According to DFT (PBEsol), orthorhombic CaMnPBr (No. 25) (in the unit cell of CaMnAsBr) has a mean distance to the nearest neighbour of 2.685 Å and a mean distance from the P site to its 6 nearest neighbours of 2.867 Å.
According to DFT (PBE), monoclinic RuNiGeSi (No. 4) has a volume of 13.1 Å³ per atom.
According to DFT-LDA, NaCl-type SnSb has a density of states within about 0.2 eV of the Fermi level of 0.449 states/eV per atom, a mean Fermi velocity of 13.52 10⁵ m/s, a Drude plasma energy (mean over directions) of 8.984 eV and a resistivity times mean free path, ρλ (mean over directions) of 8.740 10⁻¹⁶ Ω m².
According to DFT (PBEsol), tetragonal HfTiO$_4$ (No. 119) has a formation energy of -3.28 eV per atom. As measured, HfTiO4 (orthorhombic alpha-PbO2 type, disordered, Pbcn) has a formation enthalpy of -2034 kJ/mol (powder, 298 K, oxide-melt solution calorimetry with tabulated oxide enthalpies).